Simulation summary

Sr2RuH6 in Fm-3m; r2SCAN; formation energy: -0.70 eV per atom
cubic rubidium magnesium trifluoride; r2SCAN; calculated least direct gap: 8.47 eV
NbN-gated GaN with a 12-monolayer nitride barrier (layer sequence 7×Al, 1×In, 4×Al) and In in channel monolayer 2 at strain ε = −0.3%; PBE (remark: planes in order from the GaN); sheet density: 14.2 10¹²/cm²; least buckling of a nitride plane: 0.58 Å; depth of the electron gas: 3.86 Å; subband splitting: 0.773 eV
Zn(OH)2 in Cmc21; r²SCAN+rVV10; net magnetic moment: 0.00 μB per atom
Heusler Co$_2$HfGa, H at an interstitial site; r2SCAN; binding energy of one added H atom: -0.45 eV; volume that one added H atom takes up: 3.6 Å³; change of the cell's net moment with one H atom added: 0.03 μB
spinel cadmium aluminum oxide in Fd-3m, No. 227; r2SCAN; formation energy: -2.69 eV per atom [expt.: formation enthalpy -1917 kJ/mol (298 K, Kubaschewski's thermochemical tables)]
CsPb$_2$Cl$_9$ in P6$_3$/mmc, No. 194; HSE06; calculated least direct gap: 2.25 eV
ZnTe containing 10^18.15 P atoms/cm³, grown at 485 °C and anion richness 0.42 (0 = anion-poor, 1 = anion-rich); r²SCAN; log10 of the holes per cm³: 18.01; acceptor level: 0.0447 eV; supersaturation: -0.368 eV